At the PBEsol level, 21R-SiC [R3m] (+4.5% uniaxial strain along [1-100]) shows a volume per atom of 10.7 Å³ per atom. In the lab, unstrained SiC (P3m1) shows a volume of 10.34 Å³/atom (diffraction).
At the PBE level, MgGeO3 [R32] (at 2 GPa) shows a change in cell volume of -1.135 %.
According to r²SCAN+rVV10, HfSiCSn [R3m] has a heat of formation of 0.22 eV/atom.
At the WC level, a sheet of CdSe shows a calculated minimum vertical band gap of 1.127 eV.